Calculated properties

At the CHGNet 0.3.0+D3(BJ) (machine-learned potential) level, rhombohedral Br2 Ni1 (R-3m, no. 166) ((0001) biaxial strain, ε = +0.8%) (remark: without LO-TO splitting) shows a highest optical phonon frequency at Γ of 142 1/cm.

According to PBE, orthorhombic TiNiSi has a cell length a of 6.159 Å, a unit cell dimension b of 3.664 Å, a cell length c of 7.030 Å, a theoretical density of 5.638 g/cm³, a mean distance to the closest neighbouring atom of 2.401 Å and a shortest Ni nearest-neighbour distance of 2.308 Å. In experiments on it, a = 6.139 Å (powder, Guinier X-ray diffraction, on the paper's own axes).

According to r2SCAN, tetragonal Ge1 Si9 (I-4, no. 82) (remark: doubtful) has an average electron effective mass of 0.26 m0.

At the PBE level, GeSb2Se2Te2 (R-3m) (at 1 GPa) shows a DOS within ~0.2 eV of E_F of 0.438 states/eV per atom.

According to HSE06, a two-dimensional structure of Ag1 Br1 has an electron affinity (EA) of 4.2 eV.

According to MACE-MPA-0 (machine-learned potential), AuGaS2 (C2/m) has an enthalpy of formation of -0.2 eV/atom.

According to PBE, trigonal Ge5 Si1 (P3m1, no. 156) ((11-20) biaxial strain, ε = +2.25%) has a wavenumber of the lowest-lying optical phonon at the Brillouin zone centre (negative if imaginary) of 57.51 1/cm.

According to WC, AuCu2 (I4/mmm) (+1% uniaxial strain along [110], other dimensions held) has a calculated band-gap energy of 0.0 eV.

According to RPBE, tetragonal Al1 Ga1 Sb2 (P-4m2, no. 115) (ε_biax = -3% in the (001) plane, all other strains zero) (remark: without LO-TO splitting) has a highest optical phonon frequency at Γ of 339 1/cm.

At the WC level, CoPd3Ge2 (Amm2) shows a magnetic moment per atom of 0.3 μB per atom.

At the Tersoff (force field) level, cubic O2 Si1 (Fd-3m, no. 227) ((111) biaxial strain, ε = -1%) shows a wavenumber of the lowest-lying optical phonon at the Brillouin zone centre (negative if imaginary) of -277.9 1/cm.

According to B3LYP+D3(BJ)-ATM, Zr4TiO10 (R-3m) has a calculated band-gap energy of 3.9 eV. Measurements on Zr0.8Ti0.2O2 (alloy, tetragonal, P42/nmc) find a band gap of 3.68 eV (film, photocurrent spectroscopy).

At the PBE level, Ti3VB4 (Pm) (+3% biaxial strain in the (001) plane) shows a DOS within ~0.2 eV of E_F of 0.548 states/eV per atom, a strain energy of 27.05 meV/atom and an average in-plane normal stress (+ tensile, − compressive) of 13.38 GPa.

According to MACE-MPA-0 (machine-learned potential), cubic Ge5 Si3 (P-43m, no. 215) has a mean atomic volume of 22 A^3/atom.

At the PET-OMAD-S (machine-learned potential) level, A15 Mo3Al ((001) biaxial strain, ε = +2.4%) shows a mean atomic volume of 15 A^3/atom.

According to rev-vdW-DF2, WSTe (Pm) has a calculated band-gap energy of 0.6 eV.